formula & symmetry & system & experiment & method & calculated energy band gap [eV] \\
\hline
MgGa$_{2}$O$_{4}$ & R3m, No. 160 & - & - & WC & 2.5 \\
Ir$_{2}$P & - & slab model of the (111) surface, about 10 Å thick, with Ni for the outermost Ir & - & DFT (r2SCAN) & 0.0 \\
thorite (ThSiO$_{4}$) & - & (110) slab, 12.6 Å film & - & DFT (LDA) & 4.2 \\
ordered Sn$_{0.5}$Ge$_{0.5}$O$_{2}$ & Cmmm, No. 65 & - & - & HSE06@PBE & 2.3 \\
HfZrN$_{2}$I$_{2}$ & R3m, No. 160 & - & - & HSEsol & 1.6 \\
InAl2BSb4 & R3m & (11-20) surface, 4.2 Å film & - & DFT (PBE) & 1.3 \\
(001) ordered Si$_{0.5}$Sn$_{0.5}$ surface & Pmma, No. 51 & 18.3 Å film, hydrogen-capped & - & DFT (r2SCAN) & 0.3 \\
FeCoNi & - & (100) film, about 12 Å thick ({0001} on the underlying hexagonal axes) & - & DFT (PBEsol) & 0.0 \\
LiNO2 & Imm2 & (110) surface, 13.9 Å film & - & HSE06@PBE & 4.0 \\
Zr3GeO8 & I-42m & - & - & HSE06@PBE & 6.1 \\
WSeTe & P6$_{3}$mc, No. 186 & - & - & hybrid DFT (HSE06) & 1.1 \\
Co & - & slab model of the (111) surface, about 10 Å thick, with Ru for the outermost Co & - & DFT (LDA) & 0.0 \\
galena (PbS) & Fm$\bar{3}$m, No. 225 & (001) slab, 15.1 Å film & bulk PbS (cubic, Fm-3m): band gap 0.41 eV (298 K) & r2SCAN+rVV10 & 1.0 \\
Al2S3 & R-3c & (0001) surface, 5.4 Å film & bulk Al2S3 (P61): band gap 4.1 eV & PBE0@PBE & 3.7 \\
TiHfCN & R3m, No. 160 & - & - & vdW-DF-cx & 0.0 \\
(010) WHfO$_{4}$ surface & Pmmm, No. 47 & 10.3 Å film & - & DFT (r2SCAN) & 0.0 \\
zircon-type LuVO$_{4}$ & I4$_{1}$/amd, No. 141 & - & band gap 3.8 eV (single crystal) & r2SCANh & 4.2 \\
(010) Ti$_{2}$Nb$_{3}$CN$_{4}$ surface & Immm, No. 71 & 6.5 Å film & - & DFT (PBEsol) & 0.0 \\
(101) Bi$_{2}$O$_{2}$Se surface & I4/mmm, No. 139 & 3.7 Å film & - & DFT (LDA) & 1.6 \\
ordered PtGe$_{0.5}$Si$_{0.5}$ & - & slab model of the (100) surface, about 8 Å thick ({110} on the underlying tetragonal axes), with Sn for the outermost Ge & - & RPBE & 0.0 \\
WZ GaAs & - & - & GaAs (F-43m): band gap 1.5 eV (300 K) & PBE0@PBE & 1.9 \\
(10$\bar{1}$0) wurtzite CdTe surface & P6$_{3}$mc, No. 186 & 15.7 Å film & CdTe (wurtzite, P63mc): band gap 1.53 eV (nanostructure, micro-photoluminescence) & DFT (PBEsol) & 1.2 \\
TaWSe$_{4}$ & C2/m, No. 12 & isolated sheet, 2 layers & - & DFT (LDA) & 0.0 \\
In$_{3}$GaSb$_{2}$P$_{2}$ & Amm2, No. 38 & - & - & r2SCAN+D3(BJ) & 0.0 \\